First-principles data

compound, symmetry, system, theory, calculated band gap [eV], expt.
HfSnS₄(110) surface, "Imma, orthorhombic", 10.3-Å-thick slab, PBE0@PBE, 2.71, -
CuAl₃(111) surface, "Pm3̄m, cubic", 9.0-Å-thick slab, WC, 0.00, -
InBr (indium(I) bromide), "Cmcm, orthorhombic", -, PBE0@PBE, 2.12, "band gap = 2.13 eV (single crystal, 2 K, wavelength-modulated absorption)"
InGaAsSb, P3m1, "(11-20) surface, 4.3 Å film", B3LYP, 2.48, -